Simulation summary

LDA gives Nb3 Sn2 V4 (P3̄m1) (remark: doubtful: it includes the strain energy of another functional's geometry) an enthalpy of formation of -0.04 eV/atom.

r²SCAN predicts that a neutral vacancy on the tellurium sublattice in Hf3 S4 Te2 (P3̄m1) (supercell size: 36 atoms) has an average DOS within approximately ±0.4 eV of the Fermi level of 0.257 states/eV per atom.

vdW-DF3-opt2 predicts that As2 Sb1 Se6 (C2/c) (remark: doubtful: it includes the strain energy of another functional's geometry) has an enthalpy of formation of -0.04 eV/atom.

PBEsol predicts that the (010) surface of AuAg4In (Cmmm) (12.5 Å film) (remark: doubtful) has a workfunction of 4.36 eV.

optB86b-vdW gives In substituting for Cd (site 6 of 6) in CdS (Cm) (1 in 18) a calculated largest energy gap near the Fermi level of 0.773 eV and a calculated gap between the highest occupied and lowest unoccupied levels of 0.000 eV. When undoped CdS (P63mc) is measured, the band gap is 2.4 eV (295 K).

PBEsol gives tellurium-site chlorine in Cd2 Se1 Te1 (P3m1) (1 of 9 replaced) a substitution energy of -0.15 eV.

PET-OMat-S (machine-learned potential) predicts that Co (R3̄m) has a volume per atom of 11.2 Å3/atom. In the lab, Co (Fm-3m) shows a volume of 11.17 Å³/atom (diffraction).

LAK gives Al1 Bi2 H2 In1 Rb2 (Pm) (remark: doubtful: it includes the strain energy of another functional's geometry) a RbInBiH–RbAlBiH mixing energy (P3m1 endmembers as reference) of 2.484 meV per atom.

r²SCAN+rVV10 predicts that copper-site titanium in chalcopyrite CuInS₂ (10% Ti substitution) (remark: doubtful: the moment doesn't fit the electron count, so bands are partly filled on this k-mesh) has a cell spin magnetic moment of 2.034 Bohr magnetons and a maximum spin magnetic moment on a single atom of 1.408 Bohr magnetons.

HSE12 predicts that a 2D sheet of H1 S2 Ta1 (R3m) (2 monolayers) has an EA of 3.76 eV.

PBEsol predicts that Mn substituting for Ni (8-fold site) in Y2Ni3TiGe4 (P-4m2) (1 in 12) has an average DOS within approximately ±0.4 eV of the Fermi level of 0.534 states/eV per atom.

HSE06 gives the (100) surface of Pt2Ag (P21/m) (8.1 Å film) (remark: doubtful: it includes the strain energy of another functional's geometry) a surface formation energy of 1.28 J/m2.

r²SCAN gives a Hf1 Mo1 Si4(110) slab (P4/mmm) (9.1-Å-thick slab) an average nearest-neighbor distance of 2.584 Å, a slab thickness between the outermost nuclei of 6.996 Å and a minimum interatomic distance of 2.502 Å.

SOGGA predicts that neutral hydrogen at an interstitial site in As1 Ga2 In2 P3 (R3m) (48-atom supercell, referenced to the pure elements) (remark: doubtful: it includes the strain energy of another functional's geometry) has a formation energy of 1.10 eV.

DD-r²SCANH gives antimony-site germanium in As1 Au2 Cs4 Sb1 (Amm2) (1 of 4 replaced) a calculated largest energy gap near the Fermi level of 1.310 eV, a calculated gap between the highest occupied and lowest unoccupied levels of 1.310 eV, a cell spin magnetic moment of 1 Bohr magnetons and a maximum spin magnetic moment on a single atom of 0.243 Bohr magnetons.

HSE06 predicts that B1 AlN has a bulk modulus B of 281 GPa. In the lab, it shows a bulk modulus of 295 GPa (powder, diamond anvil cell equation of state).